Calculated properties

| formula | symmetry | system | method | result | observed |
|---|---|---|---|---|---|
| ZnFe2S4 | Fd-3m | - | MACE-MPA-0 (machine-learned potential) | volume 16.1 Å³/atom | - |
| rhombohedral Ga5AlN6 | R3, rhombohedral | (0001) plane strained biaxially by -1.6% | HSE06@PBE | computed smallest direct gap 3.662 eV | - |
| trigonal Te | P3221 | -0.75% biaxial strain in the (0001) plane | PET-OMat-S+D3(BJ) (machine-learned potential) | lowest optical phonon at the zone centre (negative if imaginary) 80.99 cm⁻¹ | - |
| massicot (PbO) | - | applied [001]–[100] shear of +2.25% | HSE06@PBE | computed band gap 2.97 eV | unstrained PbO (β-PbO massicot, orthorhombic, Pbcm): band gap 2.7 eV |
| ZnGeN2 | R3m | - | optB88-vdW | volume 12.1 Å³/atom | ZnGeN2 (Pna21): volume 11.40 Å³/atom (diffraction) |
| Pb2ZnSSe2 | Cm | - | GGA-PBE | mean distance from the Pb site to its 4 nearest neighbours 3.007 Å | - |
| cubic K2SiF6 | Fm-3m | +1.6% uniaxial strain along [001], other dimensions held | GGA-PBE | energy relative to the unstrained cell -0.084 meV/atom; uniaxial stress, positive in tension 0.496 GPa | - |
| Ti2N2S | Cmc21 | - | GGA-PBEsol | computed band gap 1.35 eV | - |
| tetragonal TiWCr2C2 | P4mm, tetragonal | under uniaxial strain of +0.75% in the [110] direction | PET-MAD-S 1.6 (machine-learned potential) | energy relative to the unstrained cell 0.853 meV/atom; uniaxial stress, positive in tension 3.488 GPa | - |
| orthorhombic Cs3RbF4 | Cmmm, orthorhombic | under uniaxial strain of +0.75% in the [100] direction | GGA-PBE | lattice constant a 8.601 Å; lattice constant b 12.05 Å; lattice constant c 4.246 Å; density 4.227 g/cm³; mean distance to the nearest neighbour 2.987 Å; shortest distance from Rb to its first shell of neighbours 2.954 Å | - |
| tetragonal ZnZr2 | I4/mmm, tetragonal | in the unit cell of AuZr2 | DFT-LDA | lowest optical phonon at the zone centre (negative if imaginary) 134.9 cm⁻¹ | - |
| MgCdZn2O4 | Amm2 | +2.4% biaxial strain in the (001) plane | GGA-PBE | volume 14.4 Å³/atom | - |